We ran DFT (PBE) on an atomically thin sheet of Si4H (F substitution at the outermost H sites) and found that its calculated band-gap energy is 0.85 eV.
We ran HSE06@PBE on a (0 1 0) slab of Ag2GeS3 in Cmc21 (film 3.5 angstroms in thickness) and found that its calculated band-gap energy is 2.62 eV. In the lab, bulk Ag2GeS3 (Cmc21) shows a band gap of 2.04 eV (powder, UV-vis diffuse reflectance).
When ordered Ba0.5Sr0.5O in P4/mmm is calculated with PBE0@PBE, the calculated band-gap energy is 4.45 eV.
When a (1 0 1) slab of Zr2Si in I4/mcm (film 10.3 angstroms in thickness) is calculated with RPBE, the calculated band-gap energy is 0.00 eV. Experimentally, bulk Zr2Si (tetragonal, I4/mcm) has a band gap of 0 eV (metallic, no gap).
When CaSrSi in Pnma is calculated with GLLB-SC, the calculated band-gap energy is 1.22 eV.
We ran DFT (PBE) on a film, in (010) orientation, of TiSi (approx. thickness 12 Å, Ta instead of the outermost Ti) and found that its calculated band-gap energy is 0.00 eV.
When a (0 1 0) slab of ordered Hf0.5Zr0.5O2 in P21/m (film 7.1 angstroms in thickness) is calculated with PW91, the calculated band-gap energy is 3.52 eV.
We ran HSE06@PBE on Na4H3F in P4/mmm and found that its calculated band-gap energy is 5.01 eV.
When a (11-20) slab of ordered Mg0.5Zn0.5S in R3m (film 3.9 angstroms in thickness) is calculated with HSE06@PBE, the calculated band-gap energy is 4.27 eV.
We ran HSE06 hybrid DFT on Cd3ZnTeSe3 in R3m and found that its calculated band-gap energy is 1.41 eV.
When a (0 0 1) slab of rock-salt NbC in Fm-3m (film 13.3 angstroms in thickness) is calculated with r2SCAN meta-GGA, the calculated band-gap energy is 0.00 eV. In experiments on bulk NbC (NaCl type, Fm-3m), the band gap is 0 eV (a metal, no gap).
We ran HSE06@PBE on the (11-20) surface of ilmenite-type MgGeO3 in R-3 (7.4 Å film) and found that its calculated band-gap energy is 4.54 eV. In experiments on bulk MgGeO3 (Pbca), the optical gap is 5.68 eV (polycrystal, 295 K, diffuse reflectance).